Simulation summary

GGA-PBEsol predicts that CaHfLi2Sn4 (P4/mmm) (on the lattice of CaHfAg2Sn4) has an average nearest-neighbor distance of 3.071 Å and a ⟨dNN⟩ (Li site, 12-fold coordination) of 3.143 Å.
GGA-PBEsol predicts that TiCrAlC (P3m1) (at 6 gigapascals) has a density of electronic states g(E) within roughly 0.4 eV on either side of the Fermi level of 0.598 states/eV per atom.
GGA-PBEsol predicts that stephanite (Ag₅SbS₄) has a volume of 20.0 Å^3/atom. When it is measured, the volume is 20.87 Å³/atom (diffraction).
GGA-PBE gives KNaNiF₄ (Fmm2) (at 2.5 gigapascals) a volume of 13.9 Å^3/atom.
DFT-LDA gives cadmium(II) oxide (Fm3̄m) a Voigt–Reuss–Hill shear modulus of 51.20 GPa, a Young's modulus (Voigt–Reuss–Hill average) of 139.1 GPa, a stiffness matrix element C11 of 240.2 GPa, a stiffness matrix element C12 of 124.6 GPa, a stiffness matrix element C44 of 47.21 GPa and a ν_VRH of 0.358.
GGA-PBE predicts that B₁₃Ge₂ (R3̄m) has a stiffness matrix element C33 of 311.6 GPa, a stiffness matrix element C44 of 81.76 GPa, a ν_VRH of 0.216, a longitudinal wave velocity of the polycrystalline aggregate of 9.278 km s⁻¹, a vt (polycrystal) of 5.585 km s⁻¹ and an elastic-constant Debye temperature TD of 872.9 K.
MACE-MPA-0 (machine-learned potential) gives HfTiSi4 (C2/m) a volume of 15.3 Å^3/atom.
revPBE predicts that a 2D sheet of vanadia (+1.5% equibiaxial in-plane strain) has an E_vac − E_VBM of 8.44 eV.
GGA-PBE predicts that Ni₃Sn₂Sb₂ (C2/m) has a formation enthalpy of -0.18 eV/atom.
MACE-MPA-0 (machine-learned potential) predicts that SrVSb₂ (I4/mmm) has a volume of 27.8 Å^3/atom.
PET-OMat-S (machine-learned potential) gives Mo3CrN4 (P2/m) (+1% biaxial strain in the (001) plane) a volume of 9.8 Å^3/atom.
r²SCAN predicts that CSn3 (P-4m2) (remark: doubtful: it includes the strain energy of another functional's geometry) has a formation enthalpy of 0.66 eV/atom.